Simulation summary

PBEsol predicts that a Li dopant on a Zn site in CaAu₂AgZn₂ (P-3m1) (1 in every 12 substituted) has a substitutional energy of -0.19 eV. r2SCAN+D3(BJ) predicts that a Te dopant on a Cl site (2-fold site) in H₄CdCN₂OCl₂ (P-1) (1 in every 8 substituted) has a total spin moment m_s of the cell of 1 μ_B and a largest local magnetic moment (spin contribution) of 0.392 μ_B. HSE06 gives InGaAl₈As₈Sb₂ (Pm) a reciprocal of the direction-averaged inverse hole effective mass of 0.270 m_0 and a ΔE_mix vs. R3m InAl₄As₄Sb and R3m GaAl₄As₄Sb of -0.955 meV per atom. r2SCAN predicts that Ge (P4₂/mnm) has a volume per atom of 26.0 A^3/atom. Experimentally, Ge (Fd-3m) has a volume of 22.64 Å³/atom (298 K, diffraction). HSE06 predicts that a Sn dopant on an In site (site 2 of 4) in In₄Ga₂AsSb₅ (P3m1) (1 in every 12 substituted) has a calculated highest occupied to lowest unoccupied eigenvalue gap of 0.000 eV. PBEsol predicts that a Cs dopant on a Ba site (site 1 of 2) in BaTiO₃ (C222₁) (1 in every 6 substituted) has a substitutional energy of 5.25 eV. PBEsol gives neutral antisite Ni on the Nb sublattice in Nb₂Ni₃Si (R-3m) (24-atom cell, chemical potentials of the pure elements) a formation energy E_f of 0.13 eV. r2SCAN predicts that a Pd dopant on a Na site in NaAlPb₂O₆ (R3) (1 in every 4 substituted) (remark: doubtful: the moment doesn't fit the electron count, so bands are partly filled on this k-mesh) has a calculated maximum gap around the Fermi energy of 0.532 eV and a calculated highest occupied to lowest unoccupied eigenvalue gap of 0.000 eV. r2SCAN predicts that GeSiS₃ (P2₁/c) has a calculated band-gap energy of 2.39 eV. r2SCAN+rVV10 predicts that SrCaNiZn (R3m) has a volume per atom of 28.4 A^3/atom. HSE06 gives a Cs₂NaTiF₆(110) slab (Fm-3m) (film thickness 9.3 Å) a largest local magnetic moment (spin contribution) of 0.774 μ_B. HSE06 gives Pd₃Ge (Pnma) a calculated band-gap energy of 0.00 eV. mBEEF predicts that a neutral Ga vacancy (site 4 of 6) in Ga6P3AsSb2 (P3m1) (36-atom cell) (remark: doubtful: the moment doesn't fit the electron count, so bands are partly filled on this k-mesh) has a calculated highest occupied to lowest unoccupied eigenvalue gap of 0.000 eV. r2SCAN gives a (110)-oriented slab of Rb₂TeO₂F₄ (t_film ≈ 10 Å, surface ∥ parent {10-10}_hex, Tl replacing the outermost Rb) an E_vac − E_CBM of 2.84 eV. SCAN+rVV10 predicts that a Ti₃Nb₂Al₂(0001) slab (R-3m) (film thickness 13.3 Å) has an E_vac − E_F of 3.20 eV. PBEsol predicts that a Gd dopant on a Ti site in Ruddlesden-Popper Sr₂TiO₄ (1 in every 5 substituted) has a calculated maximum gap around the Fermi energy of 2.120 eV and a calculated highest occupied to lowest unoccupied eigenvalue gap of 0.180 eV. Measurements on undoped Sr2TiO4 (I4/mmm) find a band gap of 3.25 eV (powder, photoelectrochemical photocurrent spectrum).